crystal, space group, case, method, remark, V/N [Å³ per atom], lab value
Pb2Cd3ZnSe6, P4/mmm, at 0.5 GPa, PET-OMAD-S (machine-learned potential), -, 23.6, -
Hg3Bi2, Pn-3m, -, DFT (PBEsol), -, 33.4, -
Fe-Pt-Au-Ni compound FePtAuNi, "Pmmm, #47", under an applied pressure of 2 GPa, PET-OMat-S (machine-learned potential), -, 14.1, -
manganese nickel fluoride (MnNiF4), "Cmmm, #65", -0.8% uniaxial deformation along [100], PBE+U, -, 12.4, -
titanium cobalt silicide (TiCoSi), "P-62m, #189", "(0001) biaxial strain, ε = -4.5%", PET-OMat-S (machine-learned potential), -, 12.4, -
titanium niobium carbide (Ti4Nb4C5), "Cm, #8", "(001) biaxial strain, ε = +1.2%", DFT (PBE), -, 13.0, -
hafnium zirconium sulfide (Hf2ZrS6), "R-3, #148", "(0001) biaxial strain, ε = +0.75%", PBE+D3(BJ), -, 21.9, -
chromium silicide (Cr3Si), "Fm-3m, #225", "(110) biaxial strain, ε = +1%", DFT (PBE), doubtful, 11.9, unstrained Cr3Si (Pm-3n): volume 11.81 Å³/atom (diffraction)
InAl5As2Sb4, "P3m1, #156", -, DFT (PBEsol), -, 27.8, -
sodium strontium vanadium oxide (NaSr4V3O12), "Im-3m, #229", -, PBE+U, -, 12.4, -
PbFCl, "P63/mmc, #194", -1% uniaxial deformation along [0001], DFT (PBE), -, 21.8, unstrained PbFCl (P4/nmm): volume 20.31 Å³/atom (diffraction)
LiBaScTeO6, F-43m, -, SevenNet-l3i5 (machine-learned potential), -, 12.6, -
SrPbAsI, "Pmm2, #25", -, DFT-LDA, -, 42.8, -
Ni-Al compound NiAl, "R-3m, #166", CuPt-type starting geometry, AM05, -, 12.2, NiAl (Pm-3m): volume 11.96 Å³/atom (diffraction)
tetragonal BaNi2As2, -, +3% uniaxial deformation along [001], MACE-MPA-0 (machine-learned potential), -, 20.4, -
K2PbCuCl6, Fm-3m, at 1 GPa, DFT (PBEsol), -, 26.1, -
Ge2In2STe4, Cm, -, DFT-LDA, -, 26.8, -
tin niobium titanium oxide (Sn2NbTiO6), "I4mm, #107", "(001) biaxial strain, ε = +1.5%", PET-MAD-S 1.6 (machine-learned potential), -, 13.2, -
cadmium indium aluminum oxide (CdInAlO4), "R3m, #160", under an applied pressure of 6 GPa, MACE-MPA-0+D3(BJ) (machine-learned potential), -, 12.0, -
CdZnTeSe, I212121, -, MACE-MPA-0 (machine-learned potential), -, 29.7, -
WMoO6, P21/m, P21/m order with 0% unlike pairs, rev-vdW-DF2, -, 12.7, -
In2GaAlS6, R3, at 2 GPa, DFT (PBE), -, 19.9, -
Pd-Au-Sn compound PdAuSn2, "P-3m1, #164", +0.75% uniaxial deformation along [0001], PET-OMat-S (machine-learned potential), -, 22.2, -
GeNbCSn, "Pmm2, #25", -, PET-OMat-S (machine-learned potential), doubtful: it relaxed to a cell whose proportions differ from the given one's by over 8%, 20.3, -
hexagonal GaN, -, "(0001) biaxial strain, ε = -0.5%", GFN1-xTB (tight binding), -, 12.9, unstrained GaN (P63mc): volume 11.52 Å³/atom (diffraction)
hafnium nitride (HfN), "P63/mmc, #194", -, PET-MAD-S 1.6 (machine-learned potential), -, 12.0, HfN (Fm-3m): volume 11.53 Å³/atom (diffraction)
CsPbCl2Br perovskite, "P4/mmm, #123", -, DFT (PBE), -, 39.7, -
Sc-Ag-Mg compound ScAg2Mg, "Fm-3m, #225", -, DFT (PBE), -, 19.3, -
GeSiC2, R3m, -, SevenNet-l3i5 (machine-learned potential), -, 11.3, -
MgCdPI, P3m1, +0.5% biaxial strain in the (0001) plane, PBEsol+D3(BJ), -, 28.7, -
ordered GaTe0.5Se0.5, "R3m, #160", -, DFT-LDA, -, 26.2, -
pyrite-type GeO2, -, under an applied pressure of 8 GPa, DFT (PBE), -, 8.7, GeO2 (P42/mnm) at ambient pressure: volume 9.22 Å³/atom (diffraction)